Simulation summary

[SevenNet-l3i5 (machine-learned potential)] chromium diselenide (CrSe2), sheet, uniaxial ΔL/L0 = +1% along the in-plane direction orthogonal to a shortest lattice vector: energy relative to the unstrained cell = 0.301 meV/atom, uniaxial stress, positive in tension = 0.284 N/m
[MACE-MPA-0 (machine-learned potential)] Ru-Ni-Al compound RuNiAl2 (No. 123), -0.8% biaxial strain parallel to (001): energy relative to the unstrained cell = 1.939 meV/atom, mean in-plane stress, positive in tension = -3.021 GPa
[DFT-r2SCAN] SrCuSb (P63/mmc), +2% uniaxial strain along [0001]: mean transverse strain = -0.308 %
[HSE06@PBE] ZrSi5N8 (No. 6), fixed GeSi5N8 cell: computed band gap = 4.44 eV
[LAK] α-stannous oxide (No. 129) (remark: doubtful: the gap is so narrow that the bands may be crossed or inverted): computed band gap = 0.13 eV [expt.: band gap = 0.7 eV (indirect, approximate)]
[DFT-PBEsol] Ag-Cu-Al compound Ag2CuAl (No. 15): formation energy = -0.08 eV per atom
[MACE-MPA-0+D3(BJ) (machine-learned potential)] MgGeN2 (R-3m): bulk modulus = 195 GPa
[PBE0@PBE] Be3ZnO4 (beryllium zinc oxide) (No. 121), +0.5% biaxial strain parallel to (001): computed smallest direct gap = 7.051 eV
[DFT-PBEsol] W2Mo2S5Se3, sheet: computed band gap = 1.74 eV
[optB88-vdW] WMo2C3 (tungsten molybdenum carbide) (No. 187), under uniaxial strain of -1% in the [1-100] direction: computed band gap = 0.00 eV
[DFT-HSE06] GeSn3O8 (No. 10): computed smallest direct gap = 2.819 eV
[DFT-PBEsol] In2NP (No. 160): lattice constant a = 3.818 Å, lattice constant c = 19.15 Å, density = 5.658 g/cm³, mean distance to the nearest neighbour = 2.267 Å
[revTPSS] Sr3Co2S5Cl2 (No. 139) (remark: doubtful: it includes the strain energy of another functional's geometry): formation energy = -1.34 eV per atom
[WC] matlockite-type SrFBr (P4/nmm): volume = 21.2 Å³ per atom
[DFT-PBE] MgCd2O3 (P-3m1), -1% biaxial strain in the (0001) plane (remark: without LO-TO splitting): highest zone-center phonon frequency = 488 cm⁻¹
[DFT-PBEsol] Pd2NiPtGe4 (palladium nickel platinum germanide) (No. 6): density of states within about 0.2 eV of the Fermi level = 0.317 states/eV per atom
[DFT-PBEsol] BaCrSb2 (barium chromium antimonide) (No. 139), at p = 4.5 GPa: computed band gap = 0.00 eV
[DFT-PBEsol] WMoC (tungsten molybdenum carbide) (No. 30), under uniaxial strain of +2% in the [100] direction: density of states within about 0.4 eV of the Fermi level = 0.516 states/eV per atom, energy relative to the unstrained cell = 5.877 meV/atom, uniaxial stress, positive in tension = 7.886 GPa
[MACE-MPA-0 (machine-learned potential)] LuPO4 (P6222): volume = 13.8 Å³ per atom [expt.: LuPO4 (I41/amd): volume = 11.44 Å³/atom (298 K, diffraction)]
[PET-OMat-S+D3(BJ) (machine-learned potential)] zirconium oxide (ZrO2) (No. 137): volume = 11.3 Å³ per atom [expt.: volume = 11.16 Å³/atom (diffraction)]
[DFT-PBEsol] 211 MAX phase Nb2AlC: density of states within about 0.2 eV of the Fermi level = 0.392 states/eV per atom
[DFT-PBE] zirconium mononitride (ZrN) (No. 225), fixed TiN cell: density of states within about 0.2 eV of the Fermi level = 0.255 states/eV per atom, mean Fermi velocity = 12.31 10⁵ m/s, shear modulus (Hill average) = 241.3 GPa, Young's modulus (Hill average) = 641.2 GPa, elastic constant C11 = 1380 GPa, elastic constant C12 = 246.5 GPa [expt.: unstrained ZrN (cubic rocksalt, Fm-3m): shear modulus = 157 GPa; unstrained ZrN (fcc, Fm-3m): Young's modulus = 510 GPa]
[DFT-r2SCAN] Y-Pd-Sn compound YPdSn (No. 216): density of states within about 0.2 eV of the Fermi level = 1.024 states/eV per atom, mean Fermi velocity = 3.162 10⁵ m/s
[DFT-PBE] Cu2PbO2 (C2/c): mean electron effective mass = 0.43 electron masses
[MS2] Cs4ZrSnI12 (R-3m): computed band gap = 1.00 eV
[DFT (LDA)] SnPbSTe (No. 160) (remark: doubtful: the gap is so narrow that the bands may be inverted): hole mass (harmonic mean over directions) = 0.472 m_e
[Stillinger-Weber (force field)] CdZn2S3 (P3m1), on the lattice of CdZn2Se3: shear modulus (Hill average) = 36.82 GPa, Young's modulus (Hill average) = 90.47 GPa, elastic constant C11 = 111.0 GPa, elastic constant C12 = 32.19 GPa, elastic constant C13 = 26.08 GPa, elastic constant C33 = 109.4 GPa
[PET-OMat-S (machine-learned potential)] Co4InAlB4 (cobalt indium aluminum boride) (No. 65): formation energy = -0.20 eV per atom
[DFT-PBE] TiSi4C4Sn (No. 156): density of states within about 0.2 eV of the Fermi level = 0.343 states/eV per atom
[MS2] Hf2N2O (No. 3) (remark: doubtful: it includes the strain energy of another functional's geometry): formation energy = -2.25 eV per atom
[r2SCAN+rVV10] Ge2InSbTe5 (No. 160), fixed Ge2BiSbTe5 cell (remark: doubtful): density of states within about 0.2 eV of the Fermi level = 0.207 states/eV per atom
[SevenNet-0 (machine-learned potential)] Pt3Cd3AlAs (platinum cadmium aluminum arsenide) (No. 25): volume = 18.1 Å³ per atom